Simulation summary

Crystal & Symmetry & Method & Result & measured \\
\hline
rhombohedral Ta$_2$RhC & R$\bar{3}$m, rhombohedral & r2SCAN & average volume of tantalum atoms by Bader partitioning 12.6 Å^3; average volume of rhodium atoms by Bader partitioning 19.4 Å^3; average volume of carbon atoms by Bader partitioning 10.7 Å^3 & - \\
tetragonal Ni$_3$AuZn$_2$ & P4/mmm, tetragonal & r2SCAN & imaginary dielectric function ε$_2$ (interband only) at 3 eV 7.7; imaginary dielectric function ε$_2$ (interband only) at 5 eV 6.3 & - \\
tetragonal La$_5$AuZn$_2$ & I4/mcm, tetragonal & r2SCAN & magnetization M 0.00 μ_B/atom & - \\
monoclinic KBi(CO$_3$)$_2$ & C2/c, monoclinic & r2SCAN & E$_{hull}$ 0.0 meV per atom; crystal binding energy relative to isolated atoms 5.14 eV per atom; mass per unit volume 4.39 g/cm3; heat of formation with spin-orbit effects included -1.542 eV per atom & - \\
tetragonal BaPdSi$_3$ & I4mm, tetragonal & r2SCAN & average volume of barium atoms by Bader partitioning 23.4 Å^3; average volume of palladium atoms by Bader partitioning 21.4 Å^3; average volume of silicon atoms by Bader partitioning 18.3 Å^3 & - \\
hexagonal Rb$_4$K$_2$BiAs & P$\bar{6}$m2, hexagonal & r2SCAN+rVV10 & cell volume per atom 43.8 A^3/atom & - \\
triclinic NaAg$_2$NpCl$_8$ & P$\bar{1}$, triclinic & r2SCAN+rVV10 & magnetization M 0.17 μ_B/atom & - \\
tetragonal Fe$_5$Al$_3$B$_2$ & P4/mbm, tetragonal & r2SCAN & average volume of iron atoms by Bader partitioning 13.7 Å^3; average volume of aluminum atoms by Bader partitioning 6.5 Å^3; average volume of boron atoms by Bader partitioning 9.7 Å^3 & - \\
C14H10BrN3O3S & P-1 & r2SCAN+rVV10 & E(VB) − E(VB−1) 0.02 eV & - \\
tetragonal Nb$_2$FeRh$_9$ & P4/mmm, tetragonal & r2SCAN & Nb 4d projected DOS at the Fermi level (states/eV per Nb atom) 0.35; Fe 3d projected DOS at the Fermi level (states/eV per Fe atom) 0.35; Rh 4d projected DOS at the Fermi level (states/eV per Rh atom) 0.59 & - \\
cubic Eu$_2$CdTl & Fm$\bar{3}$m, cubic & r2SCAN & cell volume per atom 30.4 A^3/atom & - \\
trigonal SrRhNpO$_6$ & P$\bar{3}$1c, trigonal & HSE06 & calculated smallest valence-to-conduction band separation at the same k-point 1.86 eV; calculated E$_g$ (with SOC) 1.62 eV; calculated E$_g$^dir (with SOC) 1.62 eV & - \\
tetragonal Zr$_8$Rh & I4/mmm, tetragonal & r2SCAN & distance between the nearest zirconium and rhodium atoms 2.90 Å; Zr–Zr nearest-neighbor distance 3.05 Å & - \\
orthorhombic BaAg$_2$In$_{10}$ & Fmmm, orthorhombic & r2SCAN & shear modulus 12.5 GPa; Young's modulus (Y) 34.3 GPa; Poisson's ratio (μ) 0.37; mass per unit volume 7.33 g/cm3; bulk modulus (K) 42.1 GPa; universal elastic anisotropy (A$_U$) 1.3 & - \\
tetragonal Rb$_2$CuAuBr$_6$ & I4/mmm, tetragonal & r2SCAN+rVV10 shifted to the HSE06 gap & calculated absorption edge offset above E$_g$ 0.07 eV; direct optical absorption onset E$_{onset}$ at 10 μm⁻¹ 0.82 eV; linear absorption coefficient (direct transitions, 589 nm) 31 per μm; ideal PCE at 0.5 μm absorber thickness (direct transitions only) 21.9 % & - \\
CuPtTeO6 & C2/c & r2SCAN & abs(m$_{spin}$) on Cu (SOC) 0.68 μB & - \\
Sc2ZnIn & P4/mmm & r2SCAN & Sc 3d orbital occupancy per atom 2.0; occupied Sc 3d band center relative to the Fermi level -1.58 eV; Zn 3d orbital occupancy per atom 9.9; occupied Zn 3d band center relative to the Fermi level -7.23 eV; In 5s orbital occupancy per atom 1.2; occupied In 5s band center relative to the Fermi level -6.16 eV & - \\
monoclinic Pd$_8$AuGa$_2$ & C2/m, monoclinic & r2SCAN & 450 nm reflectance 54 %; 550 nm reflectance 60 %; 633 nm reflectance 63 %; 650 nm reflectance 64 % & - \\
monoclinic Ti$_2$Nb$_2$C$_3$ & C2/m, monoclinic & r2SCAN & elastic tensor component C$_{44}$ 139 GPa; elastic tensor component C$_{55}$ 126 GPa; elastic tensor component C$_{66}$ 123 GPa; elastic tensor component C$_{15}$ 33.8 GPa; elastic tensor component C$_{25}$ -2.3 GPa; elastic tensor component C$_{35}$ 41.6 GPa & - \\
TiInPSe5 & C2/m & r2SCAN+rVV10 shifted to the HSE06 gap & refractive index along the b axis at 589 nm 3.29; refractive index at 24° from [001] at a wavelength of 589 nm 3.16; n(589 nm) at 35° from the a axis 3.85 & - \\
double perovskite Ba$_2$MnReO$_6$ & - & r2SCAN & magnetic ordering (Curie) temperature 240 K; magnetic transition temperature from mean-field theory (MFT) 289 K; θ$_{CW}$ 289 K; total magnon bandwidth W$_{mag}$ 46 meV & Curie temperature 110 K \\
Pd3RhTe6 & R3 & r2SCAN & cell volume per atom 24.5 A^3/atom & - \\
orthorhombic Pd$_6$Cu$_5$Sb & Cmmm, orthorhombic & r2SCAN & plasma frequency 4.81 eV; √⟨v_F²⟩ 6.60 ×10⁵ m/s; λ × ρ$_0$ 14.8 ×10⁻¹⁶ Ω m²; minimum plasma frequency 4.06 eV; Drude plasma energy (maximum over directions) 5.63 eV; product of bulk resistivity and mean free path (ρ$_{0λ}$) along the optimal axis 11.5 ×10⁻¹⁶ Ω m² & - \\
orthorhombic Pt$_3$Ge$_2$ & Cmcm, orthorhombic & r2SCAN & bare Drude plasma energy 5.30 eV; minimum unscreened plasma energy over polarizations 4.48 eV; lowest volume plasmon energy E$_p$ 18.88 eV; localised surface plasmon Q factor (−ε$_1$/ε$_2$) for 633 nm light 0.15; total solar absorptance of an opaque surface 41 %; luminous transmittance of a 10 nm thick film 27 % & - \\